First-principles data

We ran DFT-HSE06 on a 2D slab of Al1 N1 and found that its theoretical minimum direct band gap is 4.837 eV.

We ran DFT-r2SCAN on a 2D slab of Mo1 S4 W1 (biaxially strained in plane by -0.75%) and found that its theoretical minimum direct band gap is 1.897 eV.

When AlB3P4 in Pmm2 is calculated with GFN1-xTB (tight binding) (remark: doubtful: the gap is so narrow that the bands may be crossed or inverted), the theoretical minimum direct band gap is 0.070 eV.

We ran rev-vdW-DF2 on Mo1 Se8 W3 in #25 and found that its theoretical minimum direct band gap is 1.102 eV.

We ran GLLB-SC on Cs2 F4 Hg1 in #139 (under biaxial strain of -1.5% in the (001) plane) and found that its theoretical minimum direct band gap is 5.570 eV.

We ran LDA (VWN) on a 2D slab of Br4 Hg1 Zn1 and found that its theoretical minimum direct band gap is 1.978 eV.

When Ga2 Ge1 Mg1 N4 in #25 (under biaxial strain of -1% in the (001) plane) is calculated with DFT-PBEsol, the theoretical minimum direct band gap is 0.995 eV.

When Al1 As1 Ga1 P1 in #8 is calculated with DFT-r2SCAN, the theoretical minimum direct band gap is 2.050 eV.

When cubic BaZrO₃ in #221 (under biaxial strain of -1.6% in the (110) plane) is calculated with HSE06@PBE, the theoretical minimum direct band gap is 5.138 eV. Experiment gives unstrained BaZrO3 (cubic perovskite, Pm-3m) a smallest direct gap of 4.86 eV (UV-visible transmittance).

We ran HSE06@PBE on a 2D slab of Bi1 In1 Sb4 Te9 and found that its theoretical minimum direct band gap is 1.093 eV.

When chalcopyrite MgSnAs₂ is calculated with vdW-DF, the theoretical minimum direct band gap is 0.233 eV.

We ran PBE+D3 on wurtzite GaN in #186 and found that its theoretical minimum direct band gap is 1.722 eV. Experimentally, it has a band gap of 3.42 eV (direct).